As measured, ZnGeN2 (Pna21) has a volume of 11.40 Å³/atom (diffraction).
Q: What does N12 give for ZnGeN2 (P63/mmc, No. 194) (remark: doubtful: the cell isn't fully relaxed)?
A: The volume is 13.2 Å³ per atom.

Q: What does PET-OMat-S (machine-learned potential) give for MgZn2Rh4Ti (P4/mmm, No. 123) (remark: without LO-TO splitting)?
A: The highest-frequency Γ mode without LO–TO splitting is 310 cm⁻¹.

Task: estimate the PET-OMat-S (machine-learned potential) result for MoW2ZrSi8 (Pmmm, No. 47).
Answer: frequency of the lowest Γ-point optical mode (negative values denote imaginary frequencies) 131.1 cm⁻¹

Q: What does r²SCAN give for Sr4NiPtCu2P4 (Imm2) (-1% biaxial strain in the (001) plane)?
A: The density of states N(E) averaged over approximately EF ± 0.4 eV is 0.308 states/eV per atom, the strain energy is 2.071 meV/atom and the average in-plane stress (tensile positive) is -1.558 GPa.

Task: estimate the WC result for PtKO6I (P312, No. 149).
Answer: formation energy per atom -0.81 eV per atom

Q: What does r²SCAN give for Ga3AlPBi3 (Pmm2, No. 25)?
A: The density of states N(E) averaged over approximately EF ± 0.4 eV is 0.050 states/eV per atom.

Task: estimate the HSE06 result for Ni2RuW (I4/mmm, No. 139) (remark: doubtful: it includes the strain energy of another functional's geometry).
Answer: formation energy per atom 0.09 eV per atom

Experimentally, GaAs0.5P0.5 (alloy, F-43m) has a band gap of 2.05 eV.
Task: estimate the r²SCAN result for ordered GaAs0.5P0.5 (Cm, No. 8).
Answer: theoretical band gap Eg 1.34 eV